{"formula": "Ruddlesden-Popper Ba2ZrO4", "sg": "I4/mmm, no. 139", "case": "S-on-O substitution (S_O) (next to 2 Zr), 1/20 substitution", "xc": "HSE06", "theoretical largest energy gap near the Fermi level [eV]": 4.199, "theoretical E_LUMO − E_HOMO [eV]": 4.199}
{"formula": "YbRhIn5", "sg": "P4/mmm, no. 123", "xc": "optPBE-vdW", "remark": "doubtful", "density of states N(E) averaged over approximately EF ± 0.4 eV [states/eV per atom]": 0.409}
{"formula": "ScPtCu (110) surface", "sg": "I4mm, no. 107", "case": "slab thickness = 9.5 Å", "xc": "BEEF-vdW", "electron work function [eV]": 4.07}
{"formula": "demicheleite-(Cl) (BiSCl)", "sg": "Pnma, no. 62", "xc": "r²SCAN+D3(BJ)", "theoretical energy band gap [eV]": 2.16, "observed": "band gap 1.89 eV (SbSI type)"}
{"formula": "Sr3Mg2Al4 (010) surface", "sg": "C2/m, no. 12", "case": "slab thickness = 4.8 Å", "xc": "vdW-DF3-opt1", "theoretical energy band gap [eV]": 0.00}
{"formula": "Ga4P3As", "sg": "Cc", "case": "neutral Ga-on-P antisite (site 1 of 3), 32-atom cell, from the pure elements", "xc": "r²SCAN+D3(BJ)", "remark": "doubtful", "formation energy [eV]": 2.32}
{"formula": "Cd5Hg3S8", "sg": "P3m1, no. 156", "case": "I-on-S substitution (I_S) (site 3 of 8), 1/24 substitution", "xc": "HSE06", "remark": "doubtful", "theoretical largest energy gap near the Fermi level [eV]": 0.565}
{"formula": "A-La2O3", "case": "Ge-on-O substitution (Ge_O) (6-fold site), 1/18 substitution", "xc": "HSE06", "substitution energy [eV]": 8.23}
{"formula": "stannite-type Cu2HgGeS4 (100) surface", "case": "slab thickness = 5.5 Å", "xc": "HSE12", "theoretical energy band gap [eV]": 2.03, "observed": "bulk Cu2HgGeS4 (high-temperature orthorhombic, Pmn21): band gap 1.6 eV"}
{"formula": "Zr6FeSb2", "sg": "P31m", "case": "Ta substituting for Zr (14-fold site), 1 in 18", "xc": "HSE06", "density of states N(E) averaged over approximately EF ± 0.4 eV [states/eV per atom]": 0.615}
{"formula": "Cd3SbBr3", "sg": "Pm-3m, no. 221", "xc": "mBEEF", "density of states N(E) averaged over approximately EF ± 0.4 eV [states/eV per atom]": 0.169}
{"formula": "As2Se3", "sg": "C2/m, no. 12", "case": "Ti-on-As substitution (Ti_As) (3-fold site), 1/12 substitution", "xc": "MACE-MPA-0 (machine-learned potential)", "remark": "doubtful: it includes the strain energy of another functional's geometry", "substitution energy [eV]": -2.22}
{"formula": "fcc Pd (111) surface", "case": "slab thickness = 13.4 Å", "xc": "optB88-vdW", "surface energy γ [J/m2]": 1.66, "observed": "Pd (fcc, Fm-3m): mean surface energy 2.1 J/m²"}
{"formula": "BaH2TeO2F4 (100) surface", "sg": "Pmn21, no. 31", "case": "slab thickness = 16.4 Å", "xc": "rMS-RPBEl", "theoretical energy band gap [eV]": 5.20, "observed": "bulk BaH2TeO2F4 (Pmn21): optical gap 5.9 eV"}
{"formula": "HfV2Ta6C6", "sg": "Immm, no. 71", "xc": "r²SCAN", "density of states N(E) averaged over approximately EF ± 0.4 eV [states/eV per atom]": 0.431, "E_mix (ref. HfTa2C2 and VTa2C2, both Immm) [meV per atom]": 37.58}
{"formula": "MgZn3SeTe3", "sg": "Pmm2, no. 25", "xc": "HSE06", "theoretical largest energy gap near the Fermi level [eV]": 2.196, "theoretical E_LUMO − E_HOMO [eV]": 2.196}
{"formula": "BaSrSi4", "sg": "P2/m, no. 10", "xc": "PBEsol", "B0 [GPa]": 58}
{"formula": "Mo3GaSe3", "sg": "P63/m, no. 176", "case": "Zn-on-Ga substitution (Zn_Ga), 1/4 substitution", "xc": "r²SCAN", "lattice parameter a [angstrom]": 8.788, "unit cell dimension c [angstrom]": 4.508, "⟨dNN⟩ (dopant site, 12-fold coordination) [angstrom]": 3.434, "relative variation of the volume per atom [%]": 0.499}
{"formula": "IrNiSn4 (101) surface", "sg": "P4/mmm, no. 123", "case": "slab thickness = 3.6 Å", "xc": "BEEF-vdW", "remark": "doubtful", "density of states N(E) averaged over approximately EF ± 0.2 eV [states/eV per atom]": 0.725}
{"formula": "CaSn2S3 (110) surface", "sg": "I4/mmm, no. 139", "case": "slab thickness = 11.4 Å", "xc": "r²SCAN+SOC", "remark": "doubtful: the reference from which the result counts may be unsound", "surface energy γ [J/m2]": 0.09}
{"formula": "β-WO3", "sg": "Pbcn, no. 60", "xc": "r²SCAN", "ΔHf [eV/atom]": -2.31, "observed": "WO3 (P21/c): formation enthalpy -200.84 kcal/mol (298 K)"}
{"formula": "CuRhSiS4", "sg": "Imma, no. 74", "case": "Ir-on-Rh substitution (Ir_Rh), 1/4 substitution", "xc": "HSE06", "theoretical largest energy gap near the Fermi level [eV]": 1.840, "theoretical E_LUMO − E_HOMO [eV]": 1.840}
{"formula": "Sn7Ge2Si5", "sg": "Imm2", "case": "As substituting for Sn (site 6 of 7), 1 in 14", "xc": "r²SCAN", "lattice parameter a [angstrom]": 4.236, "b lattice parameter [angstrom]": 4.257, "unit cell dimension c [angstrom]": 42.08, "⟨dNN⟩ (dopant site, 4-fold coordination) [angstrom]": 2.586, "relative variation of the volume per atom [%]": -1.262}
{"formula": "KCdSbCl6", "sg": "P312, no. 149", "xc": "MACE-MPA-0 (machine-learned potential)", "lowest optical-branch frequency at the BZ center (negative for an imaginary mode) [cm⁻¹]": 28.79}
{"formula": "RbCN5O2", "sg": "P1", "case": "Ba substituting for Rb, 1 in 4", "xc": "r²SCAN", "total spin moment per cell [μ_B]": 1, "largest local magnetic moment (spin contribution) [μ_B]": 0.187}
{"formula": "ZnAl2Se4", "sg": "P-42m, no. 111", "xc": "mBEEF", "theoretical largest energy gap near the Fermi level [eV]": 2.896, "theoretical E_LUMO − E_HOMO [eV]": 2.896, "observed": "ZnAl2Se4 (I-4): band gap 3.68 eV (single crystal, 10 K, direct, from A exciton series limit, E||c, excitonic reflection spectra)"}
{"formula": "La2AgSi3", "sg": "P-6m2", "case": "(11-20) surface, 4.2 Å film", "xc": "r²SCAN+SOC", "remark": "doubtful: it includes the strain energy of another functional's geometry", "surface energy γ [J/m2]": 1.09}
{"formula": "Co5NiAg2", "sg": "Cm, no. 8", "case": "neutral Ag vacancy (V_Ag) (next to 2 Ag and 11 Co), periodic cell with 24 atoms", "xc": "r²SCAN", "density of states N(E) averaged over approximately EF ± 0.4 eV [states/eV per atom]": 0.886, "spin polarization around the Fermi energy [%]": -69.36, "total spin moment per cell [μ_B]": 30.05, "largest local magnetic moment (spin contribution) [μ_B]": 1.973}
{"formula": "Hf6ZnSn2", "sg": "P-62m, no. 189", "xc": "PBEsol", "single-crystal elastic constant C33 [GPa]": 154.9, "single-crystal elastic constant C44 [GPa]": 84.01, "Hill-averaged Poisson ratio": 0.276, "longitudinal sound velocity vl (polycrystalline) [km s⁻¹]": 4.159, "S-wave velocity of the polycrystalline material [km s⁻¹]": 2.313, "Debye temperature derived from elastic moduli [K]": 279.2}
{"formula": "Sr4Mg3Al", "sg": "P4/mmm", "case": "neutral Sr-on-Mg antisite (8-fold site), 32-atom cell", "xc": "PBEsol", "density of states N(E) averaged over approximately EF ± 0.4 eV [states/eV per atom]": 0.804}
{"formula": "Mo4Se7S", "sg": "R3m", "xc": "HSE06+D3", "theoretical lowest direct band-gap energy E_dir [eV]": 1.894}
{"formula": "Ta4Mo3", "sg": "R-3m", "case": "(0001) surface, 6.5 Å film", "xc": "WC", "theoretical energy band gap [eV]": 0.00}